- ZrSnO4 in Cmmm, -1% biaxial strain in the (010) plane: GW (G₀W₀@LDA) theoretical band gap 4.1 eV
- WBC in #187: DFT (PBEsol) D(E) averaged from about 0.2 eV below to about 0.2 eV above EF 0.510 states/eV per atom, average Fermi velocity 5.162 10⁵ m/s
- Zr2CN in #164: DFT (PBE) ΔEf -1.4 eV per atom
- In5Sn in #155, (0001) in-plane biaxial strain of +1%: PBE+SOC average in-plane stress (tensile positive) 0.368 GPa
- CrPt2Si3 in #26: DFT (PBE) net magnetic moment μ 0.0 Bohr magnetons per atom
- ZnAl in #166, (0001) in-plane biaxial strain of +3%: PET-OMAD-S (machine-learned potential) E_strained − E_unstrained 3.641 meV per atom, average in-plane stress (tensile positive) 1.360 GPa
- ordered W0.75Mo0.25SeTe in #25, under uniaxial strain of -3% in the [001] direction: GW (G₀W₀@PBE) theoretical band gap 1.0 eV
- Y2InN3 in #139: DFT (PBE) (remark: doubtful) CBM effective mass 0.28 m_e
- cubic BaZrO3, under uniaxial strain of +0.8% in the [111] direction: PBE0@PBE theoretical band gap 5.8 eV; vs observed: unstrained BaZrO3 (perovskite, Pm-3m): band gap 5.0 eV (powder, optical spectroscopy)
- Pb2MnN2 in #139: DFT (LDA) (remark: doubtful) spin polarisation near the Fermi level 83.47 %
- Zr4ZnGeC2 in #187: DFT (PBEsol) average volume per atom 16 Å^3/atom
- sinoite (Si2N2O), pressurized to 10 GPa: DFT (PBEsol) directionally averaged hole effective mass (harmonic mean) 1.429 m_e
- RbKNb2O6 in P4/mmm, -1.6% uniaxial strain along [001]: DFT (r2SCAN) (remark: doubtful) directionally averaged hole effective mass (harmonic mean) 1.461 m_e
- ordered Sc0.5In0.5N in #123: PET-MAD-S 1.6 (machine-learned potential) GH 125.4 GPa, Hill-averaged Young's modulus 310.0 GPa, stiffness matrix element C11 391.4 GPa, stiffness matrix element C12 76.33 GPa, stiffness matrix element C13 125.5 GPa, stiffness matrix element C33 324.9 GPa
- Cr2HF in #115, pressurized to 1.5 GPa: DFT (PBEsol) (remark: not the ground state) D(E) averaged from about 0.2 eV below to about 0.2 eV above EF 1.248 states/eV per atom, average Fermi velocity 1.490 10⁵ m/s, spin polarisation near the Fermi level 65.91 %, maximum local spin moment 1.844 Bohr magnetons
- ordered Ga1.5Al0.5O3 in #8, under uniaxial strain of +1% in the [001] direction: DFT (PBEsol) longest center-to-vertex distance in the Ga coordination polyhedron 2.072 Å, mean ε_trans -0.335 %